Computed values

tetragonal AlCu2Nb [P4mm] by PBEsol => Debye temperature from elastic constants 420.7 K
monoclinic BeMg3S2SeTe [Cm] by r²SCAN => lowest optical phonon frequency at Γ (imaginary shown as negative) 65.41 cm^-1, direction-averaged optical dielectric constant 4.578, orientationally averaged refractive index in the long-wavelength limit 2.139
rhombohedral As7BGa6 [R3m] by HSE06 => calculated bandgap energy 0.60 eV
rhombohedral InN4Sc2Y [R3m] by MACE-MPA-0+D3(BJ) (machine-learned potential) => lowest optical phonon frequency at Γ (imaginary shown as negative) 93.72 cm^-1
orthorhombic Ge2Pt [Pnnm], -2% biaxial strain parallel to (001) by HSE06 => calculated bandgap energy 0.00 eV; vs experiment: unstrained Ge2Pt (Pnnm): band gap 0 eV (metallic, no gap)
orthorhombic AlO [Immm] by PBEsol => atomic volume 12.5 Å^3/atom
monoclinic AgBa2Cd2CuS5 [Cm] by SG4 => atomic volume 22.5 Å^3/atom
tetragonal AuCdNi2 [P4/mmm], ε = +1% along [100], all other strain components zero by HSE06 => calculated bandgap energy 0.00 eV
cubic In3Li [Pm-3m], lattice parameters set to In3Ga values by r2SCAN+D3(BJ)-ATM => calculated bandgap energy 0.00 eV
IrGaO4 [I41md] by PBEsol => ΔEf -1.28 eV atom⁻¹
cubic AgAsCaSr [F-43m] by HSE06 => ΔEf -0.74 eV atom⁻¹
hexagonal AuSb [P6_3/mmc] by PET-OMat-S (machine-learned potential) => atomic volume 24.3 Å^3/atom
rhombohedral ordered MgSn0.5Ge0.5Se3 [R3] by PET-OMAD-S (machine-learned potential) (remark: without LO-TO splitting) => top zone-centre optical mode 257 cm^-1
HfGeO4 [I-4m2] by PET-MAD-S 1.6 (machine-learned potential) => B0 195 GPa; vs experiment: HfGeO4 (I41/a): bulk modulus 242 GPa (high-pressure angle-dispersive powder X-ray diffraction)
orthorhombic B3N2P [C222], under an applied pressure of 6 GPa by r²SCAN => lowest optical phonon frequency at Γ (imaginary shown as negative) 376.3 cm^-1, κl,avg (300 K) 107.8 W/m-K, isotropic average of the lattice thermal conductivity tensor at 300 K in the absence of isotopic disorder 115.3 W/m-K
rhombohedral N3SiTi4 [R-3m] by PBEsol => DOS near EF (about ±0.2 eV) 0.549 states/eV per atom
rhombohedral Al4Ir2Rh [R-3m] by r²SCAN => atomic volume 14.8 Å^3/atom
half-Heusler RhSbTi by GW (G₀W₀@r2SCAN) => calculated bandgap energy 1.20 eV
tetragonal Ge2LaRu2Sr [P4mm] by PBEsol (remark: without LO-TO splitting) => top zone-centre optical mode 257 cm^-1
Mn3PtC [P-4m2] by r²SCAN => c33 318.7 GPa, c44 84.22 GPa, largest normal-mode wavenumber at the simulation cell's Brillouin-zone center 674.0 cm^-1, largest local spin magnetic moment μ_spin 3.291 μB, Voigt-Reuss-Hill Poisson ratio ν_VRH 0.241, longitudinal sound speed in the polycrystalline material 5.187 km s⁻¹
trigonal CdP2Sr2 [P3m1] by PBEsol => atomic volume 27.8 Å^3/atom
rhombohedral Bi2S3 [R-3c] by PBEsol => lowest optical phonon frequency at Γ (imaginary shown as negative) 45.09 cm^-1, κl,avg (300 K) 1.557 W/m-K, phonon thermal conductivity κph in the plane normal to c at 300 K 1.504 W/m-K, κL along the c axis at 300 K 1.664 W/m-K, isotropic average of the lattice thermal conductivity tensor at 300 K in the absence of isotopic disorder 1.559 W/m-K; vs experiment: Bi2S3 (Pnma): thermal conductivity 0.74 W/(m K) (polycrystal, 298 K, approximate, spark plasma sintered, 200-300 nm grains, 96.8% dense), thermal conductivity 0.8 W/(m K) (undoped bulk); Bi2S3 (orthorhombic, Pnma): thermal conductivity 0.61 W/(m K) (polycrystal, 298 K, undoped, spark plasma sintered, fine-grained)
Ba2CaSr3F6 [C2/m] by HSE06 => calculated bandgap energy 0.00 eV
Sr3PCl3 [Pm-3m] by PBEsol => hole conductivity effective mass (directional harmonic mean) 0.394 m_0, Hill shear modulus 23.62 GPa, isotropic Young's modulus in the Voigt–Reuss–Hill (VRH) scheme 58.51 GPa, c11 91.12 GPa, c12 10.38 GPa
tetragonal Al2CaS4 [I422] by SG4 => Hill shear modulus 26.57 GPa, isotropic Young's modulus in the Voigt–Reuss–Hill (VRH) scheme 66.29 GPa, c11 61.83 GPa, c12 29.54 GPa, c13 20.53 GPa
monoclinic ordered In0.5Al0.25Ga0.25P0.25As0.75 [Cm] by MACE-MPA-0 (machine-learned potential) => atomic volume 25.7 Å^3/atom
tetragonal NV2Zr [P4/nmm] by PBEsol+DMFT => maximum long-time d-shell magnetic moment in the paramagnetic phase 0.425 μB, largest instantaneous d-shell magnetic moment 1.932 μB, QP mass enhancement 1.351
orthorhombic Ag2AuNi5 [Fmm2] by r²SCAN (remark: doubtful) => ΔEf 0.25 eV atom⁻¹
Mg3STe2 [P-3m1], -1% biaxial strain in the (10-10) plane by DD-r2SCANH => calculated bandgap energy 1.61 eV
HgMg4Se2Te3 [R3m] by TPSS (remark: doubtful: it includes the strain energy of another functional's geometry) => ΔEf -0.88 eV atom⁻¹
tetragonal CoPt3 [I4/mmm] by r²SCAN => atomic volume 14.5 Å^3/atom; vs experiment: CoPt3 (Pm-3m): volume 14.06 Å³/atom (diffraction)
HfMoSe2Te2 [P-3m1] by rVV10 => Hill shear modulus 25.15 GPa, isotropic Young's modulus in the Voigt–Reuss–Hill (VRH) scheme 61.55 GPa, c11 105.2 GPa, c12 17.62 GPa, c13 16.75 GPa, c33 45.89 GPa